First-principles data

We ran r2SCAN on orthorhombic ZnIr2La2 (space group Immm) and found that its volume per atom is 22.0 Å³ per atom.
We ran PBE on cubic CuS (space group Pm-3m) and found that its magnetic moment per atom is 0.00 μB/atom.
When La2BiAs (space group R-3m) is calculated with r2SCAN, the density ρ is 7.03 g/cm3, the decomposition energy ΔEd (compound minus competing phases) is 25 meV atom⁻¹, the cohesive energy is 4.80 eV/atom and the DOS at EF is 0.08 per eV per atom.
When tetragonal FeNaS2 (space group I-42d) is calculated with HSE06, the calculated direct band gap is 2.78 eV and the density ρ is 2.54 g/cm3.
When orthorhombic MnKCl3 (space group Pnma) is calculated with r2SCAN+rVV10, the calculated direct band gap is 3.49 eV.
Measurements on AgF2 (orthorhombic, Pbca) find a density of 5.942 g/cm³. We ran r2SCAN on orthorhombic AgF2 (space group Cmmm) and found that its density ρ is 5.29 g/cm3, its decomposition energy ΔEd (compound minus competing phases) is 65 meV atom⁻¹ and its cohesive energy is 2.81 eV/atom.
When tetragonal KOH·2H2O (space group P4mm) is calculated with r2SCAN+rVV10, quasi-harmonic to first order, the direction-averaged linear expansion coefficient αL(300 K) computed with the r2SCAN functional is 45.5 ×10⁻⁶ K⁻¹ and the r2SCAN Grüneisen parameter γ at 300 K is 1.27.
We ran r2SCAN on monoclinic Sn2Cu2Th (space group P21/m) and found that its density ρ is 9.54 g/cm3, its decomposition energy ΔEd (compound minus competing phases) is 6 meV atom⁻¹, its cohesive energy is 4.43 eV/atom and its DOS at EF is 0.22 per eV per atom.
We ran r2SCAN on Ag5(AsO4)2 (space group P-4) and found that its density ρ is 6.07 g/cm3, its decomposition energy ΔEd (compound minus competing phases) is 21 meV atom⁻¹, its cohesive energy is 3.60 eV/atom and its DOS at EF is 0.36 per eV per atom.
We ran PBEsol, Reuss's bound at 300 K on tetragonal NbZrSi (space group P4/nmm) and found that its bulk modulus in the Reuss approximation at 300 K calculated with the PBEsol functional is 158 GPa.
We ran r2SCAN on tetragonal RbBrCl3 (space group I4/mmm) and found that its density ρ is 2.69 g/cm3, its decomposition energy ΔEd (compound minus competing phases) is 69 meV atom⁻¹ and its cohesive energy is 2.12 eV/atom.
When Li2O2 (space group Pnnm) is calculated with r2SCAN, the magnetic moment per atom is 0.00 μB/atom.
When monoclinic Bi2Sr2Ra4O11 (space group C2) is calculated with r2SCAN, the E_form is -2.26 eV/atom.
When tetragonal V2NdBaO6 (space group P4/mmm) is calculated with PBE (remark: 4f moments left out), the maximum magnetic moment on an individual atom is 0.98 Bohr magnetons, the saturation magnetic polarisation Js is 0.00 T, the absolute spin polarisation at the Fermi level is 0.0 % and the E(lowest non-FM order) − E(FM) is -67 meV per magnetic atom.
We ran HSE06 on CuGa2AlO5 (space group P-6m2) and found that its E_form is -2.02 eV/atom.
We ran r2SCAN on triclinic VCrAlO7 (space group P-1) (spin-unpolarized) and found that its volume per atom is 12.7 Å³ per atom.
We ran r2SCAN+U+rVV10 on monoclinic Co2TeO3Cl2 (space group P21/m) and found that its volume per atom is 16.5 Å³ per atom.
When orthorhombic LuPb2TlS4 (space group Cmmm) is calculated with HSE06, the calculated direct band gap is 1.79 eV.
We ran r2SCAN+rVV10 on PbThOS2 (space group P4/nmm) and found that its magnetic moment per atom is 0.00 μB/atom.
We ran PBE on Ba2ZrP2Cl2 (space group R-3m) (no spin) and found that its density ρ is 3.80 g/cm3 and its cohesive energy is 4.47 eV/atom.
When monoclinic AuRbI2 (space group C2/m) is calculated with r2SCAN+rVV10, the density ρ is 5.64 g/cm3 and the cohesive energy is 2.70 eV/atom.
When rhombohedral CaZrB2O6 (space group R-3) is calculated with r2SCAN, the density ρ is 3.64 g/cm3, the decomposition energy ΔEd (compound minus competing phases) is 9 meV atom⁻¹ and the cohesive energy is 6.89 eV/atom.
We ran r2SCAN on EuLuSb (space group I4/mmm) and found that its volume per atom is 30.2 Å³ per atom.
When Ca2ScRuO6 (space group P1) is calculated with r2SCAN, the E_form is -2.70 eV/atom.
We ran r2SCAN on Hf2FeSi2 (space group C2/m) and found that its magnetic moment per atom is 0.00 μB/atom.
We ran r2SCAN on rhombohedral IrScF6 (space group R-3) and found that its density ρ is 5.41 g/cm3, its decomposition energy ΔEd (compound minus competing phases) is 20 meV atom⁻¹ and its cohesive energy is 4.93 eV/atom.
When trigonal PbO3H3 (space group P3) is calculated with r2SCAN+rVV10, the E_form is -1.06 eV/atom.
We ran r2SCANh on LuThTaO6 (space group Cm) and found that its calculated energy gap is 4.41 eV.
We ran HSE06 on rhombohedral Lu2LiRbTe4 (space group R-3m) and found that its calculated energy gap is 1.92 eV.
When MnSO4 (Cmcm) is measured, the volume is 12.09 Å³/atom (diffraction). We ran r2SCAN+U on MnSO4 (space group I41/amd) and found that its volume per atom is 11.1 Å³ per atom.
When Fe2Nb2O7 (space group Imm2) is calculated with r2SCAN+U, the magnetic moment per atom is 0.00 μB/atom.
We ran r2SCAN+U on monoclinic FeNiF6 (space group C2/m) and found that its magnetic moment per atom is 0.25 μB/atom.